Simulation summary

We ran PET-OMat-S (machine-learned potential) on MoSi2-type TaNi2 and found that its volume per atom is 13.2 Å3/atom. Measurements on it find a volume of 13.23 Å³/atom (diffraction).
We ran GGA-PBE on K6IrCrF12 (R-3m, no. 166) (under 2 GPa) and found that its maximum spin magnetic moment on a single atom is 2.800 μB.
When CaF2-type CoSi2 is calculated with WC, the electronic DOS g(E_F) is 0.339 states/eV per atom and the mean Fermi speed is 7.609 10⁵ m/s.
When Y2GaN3 (P-3m1) (at 10 GPa) is calculated with GGA-PBEsol, the Voigt–Reuss–Hill shear modulus is 93.72 GPa, the E_VRH is 246.4 GPa, the elastic stiffness c11 is 363.7 GPa, the elastic stiffness c12 is 169.9 GPa and the elastic stiffness c13 is 137.8 GPa.
When a nanosheet of GeBiInTe4 (isotropic in-plane strain of +1%) is calculated with PBE0, the theoretical bandgap is 1.44 eV.
When Ni2SeO (P4/mmm, no. 123) (under 2.5 GPa) is calculated with GGA-PBEsol, the ΔV/V_0 is -1.722 %.
When ScInN2 (R-3m, no. 166) (-1.6% equibiaxial strain in (0001)) is calculated with LDA, the theoretical minimum direct energy gap is 2.627 eV.
We ran MACE-MPA-0 (machine-learned potential) on LiCa2InO4 (P4/mmm) and found that its softest optical mode frequency at q = 0 (negative if unstable) is -187.2 1/cm.